Simulation summary

We ran PBEsol on Ta₂S₅ (space group C2/m) and found that its volume is 25.0 Å³/atom. In experiments on ZnTe (P63mc), the volume is 27.59 Å³/atom (diffraction). When wurtzite zinc telluride (space group P6₃mc) is calculated with PBE, the volume is 29.5 Å³/atom. When AuGaI₄ (space group C2/m) (3 GPa) is calculated with PBE+D3(BJ), the volume is 29.9 Å³/atom. In the lab, unstrained CrCl2 (Pnnm) shows a volume of 22.88 Å³/atom (diffraction). We ran PBEsol on CrCl₂ (chromium(II) chloride) (space group Pnn2) (ε_biax = -2.4% in the (001) plane) and found that its volume is 20.7 Å³/atom. When BaCo₂Si₂O₈ (space group P1) is calculated with PBE+U, the volume is 15.6 Å³/atom. When Sn₄S₂SeTe (space group I4̄m2) is calculated with r2SCAN, the volume is 27.3 Å³/atom. We ran MACE-MPA-0 (machine-learned potential) on ordered Cd₀.₅Zn₀.₅S (space group P4̄m2) (ordered P222 structure) and found that its volume is 23.0 Å³/atom. When ordered InTe₀.₅S₀.₅ (space group Fmmm) is calculated with PBE, the volume is 30.9 Å³/atom. We ran PBEsol on MoRu (space group P6̄m2) and found that its volume is 14.3 Å³/atom. When GaAl₃B₂N₆ (space group P3m1) (12 GPa) is calculated with PET-MAD-S 1.6 (machine-learned potential), the volume is 8.7 Å³/atom. When NiCuAl₂ (space group P4/mmm) ([001] axis strained uniaxially by +1%) is calculated with PBE, the volume is 12.7 Å³/atom. We ran PET-OMat-S (machine-learned potential) on ordered Ge₀.₇₅Sn₀.₂₅ (space group P6₃mc) and found that its volume is 27.1 Å³/atom.